Simulation summary

Crystal; Symmetry; System; Theory; Remark; Result; measured
tetragonal chalcocite (copper(I) sulfide); -; (0 0 1) surface, thickness t = 10.4 Å; DFT (r2SCAN); -; VBM depth below vacuum 4.61 eV; -
AlAg; P4/mmm; neutral Ag monovacancy (V(Ag)) (next to 8 Ag and 4 Al), silver-rich, 24 atoms/cell; SevenNet-0 (machine-learned potential); -; defect formation energy 0.54 eV; -
Co2NiSi6; P-3m1; (11-20) surface, thickness t = 7.5 Å; DFT-PBE; -; vacuum work function 4.84 eV; -
CdZn3S4; P3m1; Sb incorporated on the Cd sublattice (Sb(Cd)), sublattice concentration 1/4; WC; doubtful: the moment doesn't fit the electron count, so bands are partly filled on this k-mesh; "total magnetization of the cell 0.889 μB; maximum local spin moment 0.424 μB"; -
AlGaN2; P3m1; (11-20) surface, thickness t = 7.9 Å; PBE0@PBE; -; calculated bandgap 4.15 eV; -
sodium zinc antimonide (NaZnSb); P4/nmm; (1 0 0) surface, thickness t = 6.6 Å; WC; -; VBM depth below vacuum 3.32 eV; -
NbMoCo4; F-43m; -; DFT-PBEsol; -; enthalpy of formation -0.09 eV atom⁻¹; -
Si7Ge; P-43m; -; DFT-PBE; -; "calculated largest Eg near the Fermi energy 0.451 eV; calculated gap between the highest occupied and lowest unoccupied levels 0.451 eV"; -
Pb2SSe; R-3m; (11-20) surface, thickness t = 6.5 Å; DFT-PBE; -; "nearest-neighbor distance averaged over all atoms 2.940 Å; separation of the film's two opposite outermost atomic planes 4.316 Å; minimum nearest-neighbour distance 2.895 Å"; -
C15 LuFe2; Fd-3m; -; DFT (r2SCAN); -; "density of states within about 0.4 eV of the Fermi energy 0.792 states/eV per atom; spin polarization near EF -53.91 %; maximum local spin moment 2.436 μB"; ordered moment 1.67 μB (for Fe, polarized neutron scattering)
TiHfCN; R3m; -; DFT-PBEsol; -; "unit-cell parameter a 3.133 Å; unit cell dimension c 30.34 Å"; -
Mn2CuAl; Pmmm; -; DFT-PBEsol; -; V/N 12.4 Å³/atom; -
InGaP2; Pmn2_1; (1 0 0) surface, thickness t = 8.0 Å; PBEsol+D3(BJ); -; conduction band minimum below the vacuum level 3.96 eV; -
Ga4PAs2Sb; Pm; -; LAK; -; V/N 24.8 Å³/atom; -
titanium monoxide (TiO); P-6m2; (11-20) surface, thickness t = 8.4 Å; DFT-PBEsol; -; surface formation energy 2.46 J/m²; -
ScB7N8; Cm; neutral N vacancy (site 5 of 8), 48-atom cell; rev-vdW-DF2; doubtful; "total magnetization of the cell 0.333 μB; maximum local spin moment 0.108 μB"; -
delta-rubidium lead iodide; -; -; HSE06@PBE; -; calculated bandgap 3.04 eV; -
HZO (HfZrO4); C2/m; two-dimensional (2D) nanosheet, 2-layer; rev-vdW-DF2; -; cleavage energy Ecl 0.31 J/m²; -
WZrSeTe3; P3m1; Sb incorporated on the Zr sublattice (Sb(Zr)), sublattice concentration 1/4; PBE+rVV10L; doubtful: it includes the strain energy of another functional's geometry; substitution energy 3.30 eV; -
corundum vanadium sesquioxide; -; -; DFT (LDA); -; magnetization M 0.42 μ_B/atom; -
eta-AuSn4; Ccce; (0 0 1) surface, thickness t = 9.8 Å; PW91; doubtful: it includes the strain energy of another functional's geometry; surface formation energy 0.50 J/m²; -
WMo2Si6; C222; (0 0 1) surface, thickness t = 6.6 Å; DFT-PBE; -; vacuum work function 4.23 eV; -
aluminum monosulfide (AlS); -; Sn incorporated on the Al sublattice (Sn(Al)) in a sheet, sublattice concentration 1/18; hybrid DFT (HSE06); doubtful; total magnetization of the cell 1 μB; -
Ba2TiSnO6; Fm-3m; -; PBE0; -; calculated bandgap 5.05 eV; -
YSc2In2N5; C2/m; (1 0 0) surface, thickness t = 19.0 Å; MACE-MPA-0 (machine-learned potential); -; surface formation energy 1.46 J/m²; -
Re3MoO12; P4/mmm; F incorporated on the O sublattice (F(O)) (site 4 of 4), sublattice concentration 1/24; DFT (r2SCAN); -; density of states within about 0.4 eV of the Fermi energy 0.223 states/eV per atom; -
MgTe3; P-421m; (100) surface, 11.7 Å film; DFT-PBEsol; doubtful: the cells may differ in a second way, such as a distortion that only some of them made, so their differences needn't come from the stated change; conduction band minimum below the vacuum level 4.34 eV; -
trigonal Te; P3121; (10-11) surface, 8.4 Å film; PET-MAD-S 1.6 (machine-learned potential); -; surface formation energy 0.50 J/m²; -
molybdenum phosphide (MoP); Amm2; neutral native Mo interstitial (Mo(i)), in-plane strain: +2% biaxial, plane: (10-10), cell size: 32 atoms, μ_P at the P-rich limit; DFT (LDA); doubtful: it includes the strain energy of another functional's geometry; defect formation energy 7.02 eV; -
Mo2SSe3; P2_1/m; -; PBE+D3(BJ); -; V/N 19.1 Å³/atom; -
SnSi2Ge3; I-4m2; (1 0 0) surface, 6.1 Å thick hydrogen-passivated film; DFT-PBE; -; VBM depth below vacuum 4.52 eV; -
FeNi2; Pmmm; -; DFT-PBEsol; -; "unit-cell parameter a 2.460 Å; cell parameter along the b axis 3.506 Å; unit cell dimension c 7.408 Å; density ρ 9.005 g/cm^3; nearest-neighbor distance averaged over all atoms 2.452 Å; minimum nearest-neighbour distance 2.446 Å"; FeNi2 (awaruite, Pm-3m): density 8.1 g/cm³ (natural mineral, specific gravity, minor Co, S and SiO2)